* alpha-PbO2-type GeO2 [Pbcn]: HSE06@PBE calculated direct band gap 3.125 eV; vs observed: GeO2 (rutile, P42/mnm): band gap = 4.68 eV (10 K, optical absorption)
* orthorhombic ordered In0.2Ga0.8As [Imm2], -1% biaxial strain in the (001) plane: DFT-PBE longest In–X distance (X = first-shell neighbor) 2.651 Å, out-of-plane strain normal to (001) 0.876 %
* rhombohedral ScLiF4 [R-3m]: DFT-PBE (remark: doubtful) electron band mass 8.23 m0
* rhombohedral BiSb3S2Te4 [R3m], -1.2% biaxial strain in the (001) plane: PET-OMat-S+D3(BJ) (machine-learned potential) cell volume per atom 29 Å3/atom
* tetragonal SnTiBa2O6 [P4/mmm], -1.6% biaxial strain in the (100) plane: DFT-HSE06 calculated Eg 3.3 eV
* rhombohedral Co3GeSnS2 [R-3m]: PET-OMat-S (machine-learned potential) shear modulus (VRH average) 60.76 GPa, polycrystalline Young's modulus (Hill) 152.0 GPa, second-order elastic constant C11 168.5 GPa, second-order elastic constant C12 65.31 GPa, second-order elastic constant C13 64.66 GPa, second-order elastic constant C33 188.8 GPa
* orthorhombic ordered HfGe0.5Si0.5Te4 [Pmmm]: DFT-PBE N(E) within ~0.4 eV of EF 0.618 states/eV per atom
* hexagonal Sn2AgAuLi2 [P-6m2], -1% biaxial strain in the (0001) plane: RPBE+D3 cell volume per atom 20 Å3/atom